Calculated properties

rigid-ion Morse (force field) run on Zn₂MgO₃ [P3m1], +3% biaxial strain in the (0001) plane finished: energy difference ΔE with respect to the unstrained lattice = 15.37 meV/atom, average of the two in-plane principal stresses (tension taken as positive) = 6.760 GPa
DFT-r2SCAN run on AgScO [P4/nmm] finished: mean atomic volume = 15.7 Å³/atom
DFT-PBEsol run on B2 nickel monoaluminide finished: D(E) averaged from about 0.4 eV below to about 0.4 eV above EF = 0.440 states/eV per atom
DFT-r2SCAN run on Ba2IrBiO6 [P-1] (remark: doubtful) finished: magnetization M = 0.20 μB per atom
DFT-r2SCAN run on YCaSeS [R3m], +3.6% shear strain between [0001] and [1-100] finished: D(E) averaged from about 0.2 eV below to about 0.2 eV above EF = 0.351 states/eV per atom, average electron speed at the Fermi level = 6.235 10⁵ m/s, energy difference ΔE with respect to the unstrained lattice = 5.932 meV/atom, tangential stress = 2.293 GPa
DFT-PBEsol run on Rh₂NiScB₂ [Cccm] finished: bulk modulus K = 233 GPa
DFT-HSE06 run on CuPtLa₂ [Amm2] finished: mean atomic volume = 25.6 Å³/atom
r2SCAN+SOC run on In₅N₂PSbAs [Cm] finished: D(E) averaged from about 0.4 eV below to about 0.4 eV above EF = 0.089 states/eV per atom
DFT-PBEsol run on Nb₂W₂CN₃ [Amm2] finished: lowest optical-branch frequency at the BZ center (negative for an imaginary mode) = 177.4 cm^-1, electron-phonon coupling parameter = 0.291, electron mean free path at 300 K = 11.54 nm
HISS run on chromium diselenide [R-3m] finished: calculated electronic band gap = 0.00 eV [measured: CrSe2 (1H (trigonal prismatic) monolayer, P63/mmc): band gap = 0.75 eV (monolayer, film, nanostructure, scanning tunneling spectroscopy)]
BLYP run on Ca₄Sr₂Ba₂Si₃Ge [I4mm] (remark: doubtful: it includes the strain energy of another functional's geometry) finished: formation energy = -0.52 eV atom⁻¹
DFT-r2SCAN run on HgCd4SeTe4 [R3m] finished: lowest optical-branch frequency at the BZ center (negative for an imaginary mode) = 17.86 cm^-1
BLYP run on RhIrW₂ [Cmmm] finished: formation energy = -0.23 eV atom⁻¹
DFT-r2SCAN run on ZnCdMg₂O₄ [I-42m], +0.8% biaxial strain in the (001) plane finished: lowest optical-branch frequency at the BZ center (negative for an imaginary mode) = 129.0 cm^-1, mean high-frequency relative permittivity = 3.694, mean long-wavelength refractive index = 1.922
r2SCAN+D3(BJ) run on MgK₂H₃F [Immm], +2% biaxial strain in the (001) plane finished: lowest optical-branch frequency at the BZ center (negative for an imaginary mode) = 112.5 cm^-1, mean high-frequency relative permittivity = 2.615, mean long-wavelength refractive index = 1.617
rVV10 run on C2H3CuClN [P21/m] finished: lowest optical-branch frequency at the BZ center (negative for an imaginary mode) = 19.78 cm^-1